InAlS3 (R32)
functional: r²SCAN
cell length a: 6.339 angstrom
unit-cell edge length c: 16.99 angstrom
density: 4.011 g/cm^3
avg. NN distance rNN: 2.458 angstrom

monoclinic HgIO₂Sb (P2₁/m)
functional: r2SCAN0
calculated Eg: 3.37 eV

TiAlCu2 (P4/nmm), on the lattice of TiNiCu2
functional: GGA-PBEsol
density of states N(E) averaged over approximately EF ± 0.2 eV: 0.528 states/eV per atom

zinc-blende AlP (F-43m), -1.6% biaxial strain in the (111) plane
functional: GGA-PBEsol
atomic volume: 20.0 Å^3/atom

monoclinic HgSeTe₄Zn₄ (Cm), +1.5% biaxial strain parallel to (001)
functional: DSH
calculated Eg: 1.61 eV

rhombohedral As₂Ba₂O₈Sr (R-3m)
functional: WC
calculated smallest direct gap: 4.522 eV

tetragonal HfTaC₂ (hafnium tantalum carbide) (P4/mmm)
functional: GGA-PBEsol
density of states N(E) averaged over approximately EF ± 0.2 eV: 0.266 states/eV per atom
average Fermi velocity: 8.009 10⁵ m/s
Hill shear modulus: 216.0 GPa
Hill-averaged Young's modulus: 522.8 GPa
elastic constant C11: 570.6 GPa
elastic constant C12: 202.9 GPa
lab value: HfTaC2 (alloy, Fm-3m): Young's modulus 523.8 GPa

rhombohedral GaSSb₃Te₅ (R3m), under an applied pressure of 2 GPa
functional: rVV10
remark: without LO-TO splitting
maximum zone-center phonon frequency (no LO-TO splitting): 205 cm-1